Simulation summary

Formula & Space group & Functional & Remark & Energy of formation [eV per atom] & experimental value \\
\hline
rhombohedral KIO3 & - & r²SCAN, corrected for spin-orbit coupling & - & -0.97 & KIO3 (monoclinic): formation enthalpy -121.5 kcal/mol (298 K) \\
ZnAl2O4 spinel & Fd-3m & rVV10 & - & -2.80 & formation enthalpy -2071.1 kJ/mol (cubic, 298 K) \\
C40 NbSi2 & P6222 & r²SCANh & - & -0.58 & formation enthalpy -138 kJ/mol, or -0.477 eV/atom (298 K) \\
NaBO2 & R-3c & GGA-PBE & - & -2.26 & formation enthalpy -977 kJ/mol (298 K) \\
CrB-type NiZr & - & PET-OMat (a learned potential that was trained on PBE), at its own relaxed structure and not DFT's & - & -0.48 & formation enthalpy -97.1 kJ/mol (powder, calorimetry) \\
MnKCs2F6 & Fm-3m, cubic & r²SCANh & - & -3.07 & - \\
L21 MnCo2Si & - & HSE06 & - & -0.34 & formation enthalpy -169.6 kJ/mol (powder, 298 K, high-temperature direct synthesis calorimetry) \\
rock-salt BaTe & Fm-3m & B3LYP & - & -2.15 & formation enthalpy -1.397 eV/atom \\
CdCl2-type NiCl2 & R-3m & optB88-vdW & - & -0.86 & formation enthalpy -1.0549 eV/atom (298.15 K) \\
AuCu3-type Pd3La & - & B3LYP & - & -1.03 & - \\
magnesite (MgCO3) & R-3c, rhombohedral & HSE06+D3 & - & -2.17 & formation enthalpy -1095.8 kJ/mol (298 K) \\
YCu2 & Imma & PBE0 & - & -0.22 & - \\
B2 IrZr & - & HSE06 & - & -0.89 & - \\
PtCu3 & Pm-3m & revPBE+D3 & - & -0.12 & formation enthalpy -43.19 kJ/mol (powder, direct synthesis calorimetry) \\
spinel ZnGa2O4 & Fd-3m & BLYP & - & -1.76 & - \\
B2 RhAl & Pm-3m & PBE+D3 & - & -1.12 & formation enthalpy -212.7 kJ/mol (powder, direct synthesis calorimetry) \\
Li2CdGeS4 & Pmn21 & LDA & - & -0.89 & - \\
CdI2-type HfTe2 & - & BEEF-vdW & - & -0.80 & - \\
tiemannite (HgSe) & - & r²SCAN-L & - & -0.19 & formation enthalpy -10.35 kcal/mol, or -0.2244 eV/atom (298 K) \\
GaYBa2Te5 & Cmc2_1, orthorhombic & LAK & - & -1.45 & - \\
brunogeierite (Fe2GeO4) & - & PBE0 & - & -1.70 & - \\
Al2Ca3Si3O12 & Ia-3d, cubic & revTPSS & - & -3.10 & formation enthalpy -6624.9 kJ/mol (grossular, 298 K) \\
Pb4FeSb6S14 & P21/c & vdW-DF-cx & it relaxed far from the starting structure & -0.40 & - \\
post-perovskite IrCaO3 & - & GGA-PBE & - & -1.68 & - \\